Simulation summary

- Nb2Mo4RuPt (Pmmm): GGA-PBEsol elastic Debye temperature 389.7 K
- rhombohedral SrAg₄Sb₂ (R3̄m, rhombohedral): HISS density of states within about 0.2 eV of the Fermi level 0.076 states/eV per atom
- monoclinic W₂ZrSSe₅ (Cm, monoclinic): HSE theoretical band gap 0.0 eV
- cubic AlIrOsZr (F4̄3m, cubic), cell parameters taken from TiOsIrAl: vdW-DF theoretical smallest direct gap 0.514 eV
- tetragonal Mg₄RbSb₃ (P4/mmm, tetragonal), P = 2 GPa: HSE theoretical smallest direct gap 1.406 eV
- ZrSi2 (Cmcm), at 12 GPa: PET-OMat-S (machine-learned potential) volume 15 Å³ per atom; vs experiment: ZrSi2 (Cmcm) at ambient pressure: volume = 16.71 Å³/atom (diffraction)
- tetragonal HfCo₂Si₂ (I4/mmm, tetragonal), ε_biax = -0.75% in the (100) plane: GGA-PBEsol lowest optical phonon at the zone centre (negative if imaginary) 144.5 cm⁻¹
- Mo2In3Sb (Fmm2): GGA-PBEsol density of states within about 0.2 eV of the Fermi level 0.460 states/eV per atom, shear modulus (Hill average) 54.21 GPa, Young's modulus (Hill average) 138.7 GPa, Poisson's ratio (Hill average) 0.279, longitudinal speed of sound in a polycrystal 4.485 km/s, transverse speed of sound in a polycrystal 2.483 km/s
- rhombohedral Al₅N₂PAs₂ (R3m, rhombohedral): PET-OMat-S (machine-learned potential) volume 17 Å³ per atom
- orthorhombic RhRu₃ (Pmm2, orthorhombic): HSE density of states within about 0.2 eV of the Fermi level 0.728 states/eV per atom, mean Fermi velocity 6.002 10⁵ m/s
- rhombohedral SrBaK₂I₆ (R3, rhombohedral), ε_biax = -1.5% in the (0001) plane: r2SCAN0 theoretical band gap 6.2 eV
- rhombohedral Sn₃SeS₅ (R3, rhombohedral): optB88-vdW volume 24 Å³ per atom